* La2RhPtGa6 (Amm2): r2SCAN longitudinal wave velocity of the polycrystalline aggregate 4.138 km/s, polycrystalline transverse sound velocity 2.066 km/s, θ<sub>D</sub> from elastic constants 254.5 K
* VSeTe (C2/m): PBEsol longitudinal wave velocity of the polycrystalline aggregate 2.892 km/s, polycrystalline transverse sound velocity 1.693 km/s, θ<sub>D</sub> from elastic constants 198.8 K
* ordered Sr<sub>0.5</sub>Ca<sub>0.5</sub>Cu (Fm-3m): PET-MAD-S 1.6 (machine-learned potential) longitudinal wave velocity of the polycrystalline aggregate 3.713 km/s, polycrystalline transverse sound velocity 2.025 km/s, θ<sub>D</sub> from elastic constants 232.4 K
* MgCdZn2Te3S (Cm): PBEsol longitudinal wave velocity of the polycrystalline aggregate 3.771 km/s, polycrystalline transverse sound velocity 1.903 km/s, θ<sub>D</sub> from elastic constants 209.0 K
* Ba3Hf3Sb5P (Cm): PBEsol longitudinal wave velocity of the polycrystalline aggregate 3.560 km/s, polycrystalline transverse sound velocity 1.943 km/s, θ<sub>D</sub> from elastic constants 208.5 K
* intermetallic KSrBi (F-43m): PET-OMat-S (machine-learned potential) longitudinal wave velocity of the polycrystalline aggregate 2.693 km/s, polycrystalline transverse sound velocity 1.413 km/s, θ<sub>D</sub> from elastic constants 131.3 K
* rock-salt RbCl (Fm-3m): LDA longitudinal wave velocity of the polycrystalline aggregate 3.364 km/s, polycrystalline transverse sound velocity 1.779 km/s, θ<sub>D</sub> from elastic constants 185.4 K [lab value: longitudinal speed of sound = 3.074 km/s (rock salt, 298 K, Hill average of single-crystal elastic constants, ultrasonic pulse), transverse speed of sound = 1.65 km/s (298 K), Debye temperature = 169 K (rocksalt, from elastic constants, zero-temperature value from experimental elastic constants)]
* intermetallic Sc<sub>5</sub>Cr (Cmmm): PBEsol (remark: not the ground state) longitudinal wave velocity of the polycrystalline aggregate 5.485 km/s, polycrystalline transverse sound velocity 3.074 km/s, θ<sub>D</sub> from elastic constants 366.1 K
* B2 cesium iodide: PET-OMAD-S (machine-learned potential) longitudinal wave velocity of the polycrystalline aggregate 2.203 km/s, polycrystalline transverse sound velocity 1.311 km/s, θ<sub>D</sub> from elastic constants 120.9 K [lab value: longitudinal speed of sound = 2.225 km/s (CsCl type, 286 K, Hill average of single-crystal elastic constants, ultrasonic pulse), transverse speed of sound = 1.267 km/s (CsCl structure, polycrystal, derived from elastic constants and density, VRH average), Debye temperature = 115 K (from elastic constants)]
* intermetallic HfMnRu<sub>2</sub> (P4/mmm): PBEsol longitudinal wave velocity of the polycrystalline aggregate 5.425 km/s, polycrystalline transverse sound velocity 2.978 km/s, θ<sub>D</sub> from elastic constants 402.8 K
* ordered Sn<sub>0.2</sub>Si<sub>0.8</sub>C (Imm2): r2SCAN longitudinal wave velocity of the polycrystalline aggregate 10.08 km/s, polycrystalline transverse sound velocity 6.340 km/s, θ<sub>D</sub> from elastic constants 925.8 K
* TaNb3AsP3 (Cm): PBEsol longitudinal wave velocity of the polycrystalline aggregate 6.550 km/s, polycrystalline transverse sound velocity 3.723 km/s, θ<sub>D</sub> from elastic constants 489.9 K
* ZrPd2In (Fm-3m): PET-OMAD-S (machine-learned potential) longitudinal wave velocity of the polycrystalline aggregate 4.367 km/s, polycrystalline transverse sound velocity 1.905 km/s, θ<sub>D</sub> from elastic constants 247.1 K [lab value: Debye temperature = 236 K (Heusler, ceramic, calorimetric, specific heat)]
* ordered Hf<sub>0.5</sub>Zr<sub>0.5</sub>Ni<sub>2</sub> (F-43m): MACE-MPA-0 (machine-learned potential) longitudinal wave velocity of the polycrystalline aggregate 5.055 km/s, polycrystalline transverse sound velocity 2.647 km/s, θ<sub>D</sub> from elastic constants 366.4 K
* PoAlGaS<sub>4</sub> (I-4): PBEsol longitudinal wave velocity of the polycrystalline aggregate 3.351 km/s, polycrystalline transverse sound velocity 2.188 km/s, θ<sub>D</sub> from elastic constants 250.2 K
* intermetallic TiIrBi (F-43m): PET-OMAD-S (machine-learned potential) longitudinal wave velocity of the polycrystalline aggregate 3.648 km/s, polycrystalline transverse sound velocity 1.533 km/s, θ<sub>D</sub> from elastic constants 189.4 K